First-principles data

formula, symmetry, system, theory, remark, result, experimental value
RbC3O3, C2/m, "neutral C vacancy (site 2 of 2), 28-atom cell", DSH, -, computed gap between filled and empty levels 2.627 eV, -
TiS2I2, -, "substitutional Cl on the S site (site 1 of 2) in a sheet, site fraction 1/12", vdW-DF-C09, -, computed gap between filled and empty levels 0.263 eV, -
Sc3GaN4, Cmmm, "Si substituting for N (next to 2 Ga and 4 Sc), 25% Si", DFT-HSE06, -, computed gap between filled and empty levels 0.000 eV, -
HfGeSe, P4/nmm, "Cl substituting for Se, 1 in 16", DFT-PBEsol, -, computed gap between filled and empty levels 0.000 eV, -
dolerophanite (Cu2SO5), -, -, CAM-B3LYP, -, computed gap between filled and empty levels 6.306 eV; largest spin moment on one atom 0.783 μB, "ordered moment = 0.86 μB (monoclinic dolerophanite, for Cu, 1.5 K, neutron powder diffraction)"
trigonal Rh2BiTe3, P-3, -, DFT-HSE06, -, computed gap between filled and empty levels 0.000 eV, -
trigonal SnGe2STe2, P3m1, "neutral S vacancy, simulation box of 24 atoms", DFT-r2SCAN, -, computed gap between filled and empty levels 0.000 eV, -
CrAlF6, R-3, "neutral Al vacancy, 32-atom cell", DFT-HSE06, -, computed gap between filled and empty levels 2.940 eV; net spin moment of the cell 9 μB; largest spin moment on one atom 2.579 μB, -
monoclinic SnCl2, C2/m, "neutral Sn vacancy (6-fold site), simulation box of 27 atoms", DFT-HSE06, -, computed gap between filled and empty levels 2.018 eV, -
GaAl5P2As4, P3m1, "neutral Al-on-P antisite (next to 4 Al), 48-atom cell", DFT (LDA), -, computed gap between filled and empty levels 0.000 eV, -
trigonal HgAs2, P-3m1, "substitutional Al on the Hg site, 16.7% Al substitution", DFT-HSE06, -, computed gap between filled and empty levels 0.000 eV, -
orthorhombic Pb3O4, Pbam, "substitutional P on the Pb site (site 1 of 2), site fraction 1/12", DFT-PBEsol, -, computed gap between filled and empty levels 0.000 eV, -
orthorhombic MgZn3O4, Pmc2_1, "substitutional N on the O site (site 1 of 4), 6.25% N substitution", DFT-HSE06, -, computed gap between filled and empty levels 1.875 eV; net spin moment of the cell 1 μB; largest spin moment on one atom 0.678 μB, -
hexagonal Rb2GeF6, P6_3mc, "neutral F vacancy (5-fold site), simulation box of 36 atoms", LC-ωPBE, -, computed gap between filled and empty levels 7.681 eV; net spin moment of the cell 1 μB; largest spin moment on one atom 0.174 μB, -
monoclinic Tl2Cu2ZrS4, C2/m, -, DFT (LDA), -, computed gap between filled and empty levels 0.159 eV, -
monoclinic Cd2Hg2S3Se, Pm, -, DFT-PBEsol, -, computed gap between filled and empty levels 0.000 eV, -
orthorhombic Zr2Br5Cl, Amm2, "neutral Zr vacancy, simulation box of 32 atoms", r²SCAN+D3(BJ), -, computed gap between filled and empty levels 0.000 eV, -
Ag2PdO2, Immm, "N substituting for O, 12.5% N", DFT-r2SCAN, -, computed gap between filled and empty levels 0.000 eV, -
trigonal FrMnO6At, P312, "neutral native Mn interstitial, simulation box of 27 atoms", r²SCAN+rVV10, not the ground state, computed gap between filled and empty levels 0.000 eV, -
triclinic PbSnS2, P-1, "neutral Sn vacancy, simulation box of 32 atoms", DFT-PBEsol, -, computed gap between filled and empty levels 0.000 eV, -
rhombohedral In7As4Sb3, R3, "substitutional Hg on the In site (site 2 of 3), 7.14% Hg substitution", DFT-HSE06, -, computed gap between filled and empty levels 0.000 eV, -
MgBeSi2P4, I-4, "In substituting for Si (site 1 of 2), 1 in 10", MS2, -, computed gap between filled and empty levels 0.000 eV, -
trigonal GaAl3As3Sb, P3m1, "neutral As vacancy (next to 3 Al and 1 Ga), simulation box of 32 atoms", DFT-r2SCAN, "doubtful: the moment doesn't fit the electron count, so bands are partly filled on this k-mesh", computed gap between filled and empty levels 0.000 eV, -
γ-CuMoO4, P-1, "F substituting for O (site 6 of 12), 1 in 24", SOGGA, -, computed gap between filled and empty levels 0.000 eV, -
In7P3AsSb3, Cm, "Si substituting for P (site 2 of 3), 1 in 9", DFT-HSE06, -, computed gap between filled and empty levels 0.000 eV, -
Si2Se, -, "S substituting for Se in a sheet, 1 in 16", DFT-PBEsol, -, computed gap between filled and empty levels 0.000 eV, -
HfZr2TiS8, P-3m1, "As substituting for S (site 1 of 4), 1 in 24", SCAN+rVV10, -, computed gap between filled and empty levels 0.000 eV, -
orthorhombic Ge5Si2, Imma, "neutral Si vacancy, simulation box of 28 atoms", DFT-HSE06, -, computed gap between filled and empty levels 0.000 eV, -
trigonal Sn2Pt2S3Se5, P3m1, "neutral Sn vacancy (site 2 of 2), simulation box of 48 atoms", MS-PBEl, -, computed gap between filled and empty levels 0.000 eV, -
wadsleyite (Mg2SiO4), Imma, "substitutional Mo on the Mg site (site 2 of 3), site fraction 1/16", DD-r²SCANH, -, computed gap between filled and empty levels 3.970 eV; net spin moment of the cell 2 μB, -
rock-salt ZnO, -, "substitutional Rh on the Zn site, site fraction 1/16", DFT-HSE06, -, computed gap between filled and empty levels 0.000 eV, -
HfPt2S3Se3, P3m1, "neutral S vacancy (site 1 of 3), 36-atom cell", DFT (LDA), -, computed gap between filled and empty levels 0.087 eV, -